Within hybrid DFT (HSE06), YScIn2N4 (R-3m) (+1.6% uniaxial strain along [0001], other dimensions held) is found to have a calculated band gap of 2.94 eV.

When unstrained Bi2Te2Se (kawazulite, rhombohedral tetradymite-type, R-3m) is measured, the band gap is 0.3 eV (single crystal, 295 K, infrared reflectance with Kramers-Kronig analysis). Within PBE0, tetradymite-type Bi2Te2Se (R-3m) (-3% uniaxial strain along [1-100]) is found to have a calculated band gap of 1.26 eV.

monoclinic Zn2PbSnS4 (P2/m) was studied in PBEsol0, where its calculated band gap equals 0.79 eV.

monoclinic Ag2SiS3 (Cc) (at 6 GPa) was studied in hybrid DFT (HSE06), where its calculated band gap equals 2.80 eV.

Within hybrid DFT (HSE06), rhombohedral yttrium(III) telluride (R-3c) is found to have a calculated band gap of 1.92 eV.

Within hybrid DFT (HSE06), CoCuAl5 (Cm) is found to have a calculated band gap of 0.00 eV.

cubic In3VSe4 (I-43m) was studied in hybrid DFT (HSE06), where its calculated band gap equals 2.02 eV.

Ti3NbC2N2 (P4mm) was studied in optB86b-vdW, where its calculated band gap equals 0.00 eV.

Experiment gives TiSe2 (P-3m1) a band gap of 0.07 eV. orthorhombic titanium diselenide (Pbca) was studied in hybrid DFT (HSE06), where its calculated band gap equals 0.66 eV.

tetragonal RhIr2Al3 (P4/mmm) (at the lattice parameters of RhNi2Al3) was studied in vdW-DF-C09, where its calculated band gap equals 0.00 eV.

When CaF2 (Fm-3m) is measured, the band gap is 12.0 eV (approximate value). Within revPBE0, CaF2 (Fm-3m) is found to have a calculated band gap of 10.46 eV.

orthorhombic V2CSi (Pmn21) (at the lattice parameters of Mo2CSi) was studied in HSEsol+SOC, where its calculated band gap equals 0.00 eV.